First-principles data

Calculations on Sr2FeCuO6 in Fm-3m with PET-OMat-S (machine-learned potential) yield a B_0 of 120 GPa.

Calculations on Li2AgF4 in Cmmm with r²SCAN (remark: doubtful: it includes the strain energy of another functional's geometry) yield a formation enthalpy of -2.3 eV/atom.

Calculations on ZrNiSn in F-43m (on the lattice of ZrPtSn) with GGA-PBEsol yield a maximum local spin moment of 0.000 μ_B, a VRH Poisson's ratio of 0.188, a v_L (polycrystal) of 4.570 km/s, a shear sound speed (polycrystalline) of 2.832 km/s and a θ_D from the mean sound velocity of 335.9 K. When unstrained ZrNiSn (F-43m) is measured, the Debye temperature is 398 K (from elastic constants, speeds of sound). When unstrained ZrNiSn (half-Heusler, F-43m) is measured, the Poisson's ratio is 0.262 (polycrystal, PECS sintered).

With PET-OMat-S (machine-learned potential), we obtain for Hf2 N5 Ti3 in #166 ((0001) in-plane biaxial strain of +1%) a strain-induced change in total energy of 3.037 meV/atom and an average in-plane stress (tensile positive) of 4.599 GPa.

Calculations on cubic cesium tin bromide in #221 with r²SCAN yield a VRH Poisson's ratio of 0.306, a v_L (polycrystal) of 2.939 km/s, a shear sound speed (polycrystalline) of 1.554 km/s and a θ_D from the mean sound velocity of 151.4 K.

With MACE-MPA-0 (machine-learned potential), we obtain for lanthanum lutetium oxide in #156 (remark: without LO-TO splitting) a highest optical phonon frequency at Γ of 504 cm^-1.

Calculations on defect chalcopyrite zinc gallium selenide (+3% biaxial strain in (001), no Poisson relaxation) with LDA yield an orientationally averaged effective hole mass (harmonic average) of 0.277 m₀, a strain-induced change in total energy of 12.40 meV/atom and an average in-plane stress (tensile positive) of 2.687 GPa.

Calculations on rutile tin dioxide in #136 with r²SCAN yield a V/N of 12 Å3/atom. In experiments on SnO2 (P42/mnm), the volume is 11.92 Å³/atom (diffraction).

Calculations on Ge2 La1 Ru2 in #139 with WC yield an electronic density of states near the Fermi level (within about 0.2 eV) of 0.464 states/eV per atom.

Calculations on Au2Cu2InSn in I4mm (+2.25% shear strain between [110] and [001]) with PET-OMAD-S (machine-learned potential) yield a strain-induced change in total energy of 0.728 meV/atom and a shear stress of 0.582 GPa.

With PET-OMat-S (machine-learned potential), we obtain for Au2 Cl1 I1 in #166 an elastic stiffness c11 of 53.26 GPa, an elastic stiffness c12 of 52.96 GPa, an elastic stiffness c13 of 38.82 GPa, an elastic stiffness c33 of 54.46 GPa and an elastic stiffness c44 of -0.85 GPa.

With GGA-PBE, we obtain for Co1 O4 Pt2 Zn1 in #10 a V/N of 11 Å3/atom.